When FeVO4 (I-4) is calculated with r2SCAN+U, the energy of antiparallel relative to parallel spins with identical cell and atomic positions is -19.5 meV per magnetic atom, the shift in FM stabilisation energy relative to antiparallel order for each 1% of volume expansion is 0.23 meV per magnetic atom and the local moment size ratio mFM/m_AFM is 1.04.
When Lu2BiO2 (I4/mmm) is calculated with r²SCAN, the average volume per atom is 19.0 A^3/atom.
We ran r²SCAN on CsBiHf2O6 (Pmc21) and found that its average volume per atom is 14.9 A^3/atom.
We ran r2SCAN+rVV10 on orthorhombic perovskite NaOsO3 and found that its maximum atomic magnetic moment μ_max is 1.03 μ_B, its saturation magnetic polarisation Js is 0.00 T and its FM stabilisation energy against the most favourable competing order is -199 meV per magnetic atom. In the lab, it shows an ordered moment of 1 μB (perovskite, for Os).
We ran HSE06 on tetragonal AlPS4 (I-4) and found that its calculated smallest direct band-gap energy Eg,dir is 3.74 eV.
We ran r2SCAN+U on monoclinic Na4FeO2F3 (P21/m) and found that its average volume per atom is 11.4 A^3/atom.
We ran GGA-PBE on cubic Laves phase NpRu2 and found that its D_calc is 13.99 g/cm^3, its energy relative to the most stable decomposition products is 90 meV/atom, its E_coh per atom is 6.22 eV atom⁻¹ and its DOS at the Fermi level is 2.32 per eV per atom.
When orthorhombic Ba5(BO3)3Br (C2221) is calculated with an optimally tuned hybrid with spin-orbit coupling, the calculated energy band gap is 6.75 eV.
When rock-salt MgSe (Fm-3m) is calculated with r2SCAN, on the structure from r2SCANh, of the electrons alone, at long wavelengths, the refractive index n (r2SCAN) is 2.399 and the optical birefringence from the r2SCAN functional is 0.000. In the lab, MgSe (Fm-3m) shows a refractive index of 2.44 (rock salt, at 589 nm).
We ran r²SCAN on NaAgCuF6 (C2/c) and found that its average volume per atom is 12.6 A^3/atom.
We ran GGA-PBE on rhombohedral RbVTe2 (R-3m) and found that its formation energy per atom is -0.55 eV atom⁻¹.
We ran r2SCAN+rVV10 on anti-K2NiF4-type Ca4As2O and found that its D_calc is 3.46 g/cm^3, its energy relative to the most stable decomposition products is -54 meV/atom and its E_coh per atom is 4.53 eV atom⁻¹.
When AcAlCl6 (P-4) is calculated with r2SCAN+rVV10, the total magnetic moment per atom is 0.00 μB per atom.
We ran GGA-PBE on rocksaline MgMoN2 and found that its calculated energy band gap is 0.73 eV.
We ran GGA-PBE on CsKPd (Pnma) and found that its average volume per atom is 41.4 A^3/atom.
We ran r2SCAN+U on monoclinic NaTi2VO6 (C2/m) and found that its D_calc is 3.83 g/cm^3 and its energy relative to the most stable decomposition products is 12 meV/atom.